In8P3As5 (R3m), neutral vacancy on the As sublattice (VAs) (site 5 of 5), 48 atoms/cell / DFT-LDA (remark: doubtful) / cell spin magnetic moment 0.339 μB / highest spin magnetic moment among all atomic sites 0.039 μB
Ca2ZrO4 (Pbam), (010) surface, 14.7 Å film / hybrid DFT (HSE06) / calculated direct band gap 4.674 eV
Mo2S2SeTe (Cm), sheet, 1 layer / rev-vdW-DF2 (remark: doubtful) / electron affinity (EA) 4.49 eV
Pb2SnSTe2 (P3m1), (11-20) surface, 4.4 Å film / MS1 / ionization energy 4.84 eV
Y3WO7 (C2221) / DFT (PBEsol) / density of electronic states g(E) within roughly 0.4 eV on either side of the Fermi level 0.269 states/eV per atom
CuAsO2 (P-1), sheet, 3 layers / sX-LDA / electron affinity (EA) 3.17 eV
MgZn3O4 (C2/m) / DFT (PBEsol) / calculated band gap Eg 1.33 eV; vs lab value: Mg0.25Zn0.75O (alloy, wurtzite, P63mc): band gap 3.8 eV (film, 300 K, optical absorption)
Zr5BN4 (I4/m), Ta incorporated on the Zr sublattice (TaZr) (next to 1 B and 5 N), 1 of 15 replaced / DFT (PBEsol) / energy of substitution 1.35 eV
TaNb3Al12 (P2/m), neutral vacancy on the Al sublattice (VAl) (site 2 of 6), pure-element reservoirs, 32-atom supercell / BEEF-vdW (remark: doubtful: it includes the strain energy of another functional's geometry) / defect formation enthalpy ΔHf 2.79 eV
ScIrO4 (P21/c) / DFT (r2SCAN) / density of electronic states g(E) within roughly 0.4 eV on either side of the Fermi level 0.564 states/eV per atom
Ti2MoAl8Ni (P3m1) / optB88-vdW / density of electronic states g(E) within roughly 0.4 eV on either side of the Fermi level 0.601 states/eV per atom
SnGe2SiSe7S (P1) / revPBE0 / V/N 30.1 Å³/atom
SrAgCu (I-4m2) / DFT (r2SCAN) / unit-cell edge length a 4.329 Å / c lattice constant 15.80 Å
Be12Nb (I4/mmm), neutral vacancy on the Be sublattice (VBe) (14-fold site), Nb-rich environment, 52 atoms per supercell / vdW-DF3-opt2 (remark: doubtful: it includes the strain energy of another functional's geometry) / defect formation enthalpy ΔHf 1.47 eV
Sr2AuSb (Fm-3m), (110) surface, film 8.2 angstroms in thickness / hybrid DFT (HSE06) / specific surface energy 0.54 J/m²
CaScBi2 (R-3m) / hybrid DFT (HSE06) / calculated band gap Eg 0.00 eV